1. D022 niobium trialuminide: DFT-PBEsol average DOS within approximately ±0.2 eV of the Fermi level 0.135 states/eV per atom
2. B2 Co1 Fe2 Pd1 (#28): PET-OMat-S (machine-learned potential) average volume per atom 10 Å³ per atom
3. Co1 Fe1 Ni4 Pt2 (#47): DFT-PBEsol net spin moment 1.0 μ_B/atom
4. Ba1 Ca1 Mg1 O6 Te1 (#216): DFT-PBEsol lowest Γ-point phonon frequency excluding acoustic modes (imaginary reported as negative) -152.5 cm⁻¹, average electronic part of the relative permittivity 3.916, directionally averaged long-wavelength refractive index 1.979, extraordinary minus ordinary refractive index 0.000
5. Hf1 O3 Zn1 (#161): HSE06@PBE theoretical min. direct gap 5.399 eV
6. Co2 Ni1 Pd1 Sn4 (#164): DFT-PBEsol average DOS within approximately ±0.2 eV of the Fermi level 0.600 states/eV per atom
7. Al2 As1 P1 (#160), +0.5% (112̄0) biaxial strain: GFN1-xTB (tight binding) strain energy Es 0.448 meV per atom, mean in-plane stress σ∥ (positive = tensile) 0.657 GPa
8. TaTi4C5 (R-3m): DFT-r2SCAN average DOS within approximately ±0.2 eV of the Fermi level 0.208 states/eV per atom
9. Ba4P2FCl (C2/m): DFT-PBEsol length of lattice vector a 14.36 Å, b-axis lattice constant 4.541 Å, unit-cell parameter c 7.886 Å, volumetric mass density 4.373 g/cm3, avg. NN distance rNN 3.137 Å, β (conventional cell) 100.5 degrees
10. KSrN (P42/mmc): DFT-PBE (remark: doubtful: the cell is unstable against strain in DFT) C11 56.99 GPa, C12 52.47 GPa, C13 0.72 GPa, C33 48.32 GPa, C44 -70.09 GPa
11. As2 Cr1 Fe1 (#164): DFT-r2SCAN average DOS within approximately ±0.2 eV of the Fermi level 1.015 states/eV per atom, Fermi velocity averaged over the Fermi surface 2.736 10⁵ m/s, spin polarisation near the Fermi level -44.61 %, highest spin magnetic moment among all atomic sites 3.023 μ_B
12. Ge2 Nb1 Ni1 Si2 (#5), under 10 GPa: DFT-PBEsol longest Ge–neighbour distance in the first coordination sphere 2.710 Å, relative volume change -6.466 %
13. willemite-II Si3N4 (I-43d): DFT-PBE polycrystalline longitudinal sound velocity 11.50 km/s, isotropic aggregate VS 6.617 km/s, θD from elastic constants 1024 K [observed: Si3N4 (phase not stated): longitudinal speed of sound = 10.9 km/s (ceramic, average over several tests, plate impact tests), transverse speed of sound = 6.25 km/s (approximate), Debye temperature = 1248 K]
14. Al2 As1 N1 (#123), uniaxial strain ε = -1.5% along [100]: DFT-r2SCAN (remark: without LO-TO splitting) top zone-centre optical mode 491 cm⁻¹
15. Mo2 Nb2 S5 Se3, 2D form, biaxially strained in plane by +2%: r2SCAN+rVV10 average DOS within approximately ±0.2 eV of the Fermi level 0.468 states/eV per atom
16. yttrium niobate (YNbO₄) (#119): DFT-PBE theoretical min. direct gap 2.409 eV [observed: YNbO4 (C2/c): band gap = 4.4 eV (transmittance)]